Simulation summary

r2SCAN+rVV10 predicts that PrMnO4 in I41/amd, tetragonal (remark: 4f moments left out) has a highest magnetic moment on any atom of 1.43 Bohr magnetons, a μ_0M_s of 0.00 T and a lowest energy among non-FM spin configurations, referenced to FM of -8 meV per magnetic atom. r2SCAN meta-GGA predicts that Cu2CdSiSe2S2 in C2, monoclinic has a mass per unit volume of 4.92 g cm⁻³, a decomposition energy (negative if stable) of 12 meV/atom and a cohesive energy Ec of 3.61 eV atom⁻¹. r2SCAN meta-GGA gives Zr4BC3 in Pm-3m, cubic (non-spin-polarized) a formation enthalpy of -0.84 eV atom⁻¹. r2SCAN meta-GGA predicts that a (102)-oriented surface of MnCoAl5 in P4/mmm, tetragonal has a surface energy σ of 1.52 J m-2. HSE06 hybrid DFT gives Cd3ZnO4 in Pmn21, orthorhombic a calculated VBM–CBM gap of 1.30 eV. When Cd3ZnO4 (alloy, Fm-3m) is measured, the optical gap is 2.8 eV. r2SCAN+rVV10 predicts that Bi24NbAs7S48 in P1 has a mean atomic volume of 25.7 Å^3/atom. r2SCAN meta-GGA predicts that Cs2Li2P2Se6 in P21/c, monoclinic has a formation enthalpy of -0.95 eV atom⁻¹. r2SCAN meta-GGA predicts that LaMg4Ni2 in P42/mnm has a bulk modulus B0 of 56 GPa. r2SCAN meta-GGA predicts that ZrVIr in Amm2, orthorhombic has a mean atomic volume of 16.6 Å^3/atom. r2SCANh gives orthorhombic LaFeO3 in Pnma, orthorhombic a formation enthalpy of -2.88 eV atom⁻¹. As measured, LaFeO3 (Pnma) has a formation enthalpy of -1351 kJ/mol (compiled experimental thermochemistry). r2SCAN+rVV10 gives PrRh2Zn9 in I41/amd a modulus of rigidity of 41 GPa and a Young modulus of 109 GPa. PBE0 gives Ca7Mg4PdO12 in Cm, monoclinic (non-spin-polarized) a mass per unit volume of 3.86 g cm⁻³. r2SCAN, over all directions gives Cs2AgBiBr6 in Fm-3m a me* of 0.30 m_0. RPBE gives a (311)-oriented surface of Pd3Se4 in Fd-3m, cubic a surface energy σ of 0.38 J m-2. the study of doping limits (r2SCAN, against HSE06's band edges) gives PbHfS3 in Pnma, orthorhombic an n-type pinning energy below the CBM of 0.04 eV. HSE06 hybrid DFT gives Bi6TiO8(PO4)2 in C2, monoclinic a calculated VBM–CBM gap of 4.00 eV. r2SCAN meta-GGA gives HfZr5N4 in C2/m, monoclinic a magnetic moment per atom of 0.00 μB per atom. r2SCAN+rVV10 gives GePN3 in P21, monoclinic a mass per unit volume of 4.09 g cm⁻³, a decomposition energy (negative if stable) of 19 meV/atom and a cohesive energy Ec of 4.73 eV atom⁻¹. r2SCAN, from the optical spectrum gives NiZnAl4 in I41/amd, tetragonal (wavelength: 633, thickness: 10) an intraband plasma frequency of 7.02 eV. r2SCAN meta-GGA gives a (101)-oriented surface of KCd2Ge2 in I4/mmm, tetragonal a workfunction of 2.69 eV. r2SCAN meta-GGA predicts that a (110)-oriented surface of Cu16HgZn7Ge8S32 in P-42m, tetragonal (remark: may be polar) has a surface energy σ of 0.59 J m-2. r2SCAN meta-GGA predicts that Hg6Cd in P4/mmm, tetragonal has a magnetic moment per atom of 0.00 μB per atom. optB86b-vdW predicts that YSI in Pmmn, orthorhombic has a mean atomic volume of 33.5 Å^3/atom. r2SCAN+rVV10 gives TaMoN in P4/nmm, tetragonal a modulus of rigidity of 189 GPa and a Young modulus of 475 GPa.